When a sodium substitutional on zirconium (NaZr) in intermetallic Zr2Co2In in P4/mbm (8.33% Na-doped) is calculated with DFT (PBE), the density of states within about 0.4 eV of the Fermi level is 1.014 states/eV per atom.

When a neutral carbon vacancy (VC) (site 3 of 3) in Hf2Zr2C3 (hafnium zirconium carbide) in R3m (28 atoms/cell) is calculated with DFT (PBEsol), the density of states within about 0.4 eV of the Fermi level is 0.436 states/eV per atom.

We ran DFT (PBE) on CuBiOTe in P4/nmm and found that its density of states within about 0.4 eV of the Fermi level is 0.139 states/eV per atom.

When a neutral antimony vacancy (VSb) in ZnSnAsSb in R3m (28 atoms/cell) is calculated with DFT (PBE), the density of states within about 0.4 eV of the Fermi level is 0.232 states/eV per atom.

We ran AM05 on Ti8C3N in C222 and found that its density of states within about 0.4 eV of the Fermi level is 0.657 states/eV per atom.

We ran DFT (PBEsol) on Hf2GaSb3 (hafnium gallium antimonide) in P-4m2 and found that its density of states within about 0.4 eV of the Fermi level is 0.373 states/eV per atom.

When a neutral nickel antisite on the copper site (NiCu) in intermetallic Ni2CuZn in Fm-3m (32 atoms/cell) is calculated with DFT (PBEsol), the density of states within about 0.4 eV of the Fermi level is 0.593 states/eV per atom.

We ran DFT (PBEsol) on PtNiAl3 in P3m1 and found that its density of states within about 0.4 eV of the Fermi level is 0.237 states/eV per atom.

We ran DFT (PBE) on TaGe2 (tantalum digermanide) in P3212 and found that its density of states within about 0.4 eV of the Fermi level is 0.332 states/eV per atom.

When Hf4CN3 in Pm-3m is calculated with DFT (PBEsol), the density of states within about 0.4 eV of the Fermi level is 0.281 states/eV per atom.

We ran DFT (PBEsol) on Sb substituting for Nb in Nb2CN in P-6m2 (25% Sb) and found that its density of states within about 0.4 eV of the Fermi level is 0.441 states/eV per atom.

When CdGeFe4O8 in F-43m is calculated with DFT-LDA, the density of states within about 0.4 eV of the Fermi level is 0.811 states/eV per atom, the spin polarisation near the Fermi level is -17.52 % and the largest spin moment on one atom is 3.590 μB.

When a neutral Mg vacancy (site 2 of 7) in LiMg14Zr in Amm2 (32-atom cell) is calculated with rev-vdW-DF2, the density of states within about 0.4 eV of the Fermi level is 0.501 states/eV per atom.

When CoTiO3 in R-3 is calculated with DFT (PBE), the density of states within about 0.4 eV of the Fermi level is 0.336 states/eV per atom, the spin polarisation near the Fermi level is -98.67 % and the largest spin moment on one atom is 2.590 μB. Experiment gives it an ordered moment of 3.08 μB (ilmenite, for Co, 1.5 K, neutron powder diffraction).

We ran PW91 on YGa2 in P6/mmm and found that its density of states within about 0.4 eV of the Fermi level is 0.436 states/eV per atom.

When Sn4SiCGe4 in Imm2 is calculated with DFT (PBEsol), the density of states within about 0.4 eV of the Fermi level is 0.163 states/eV per atom.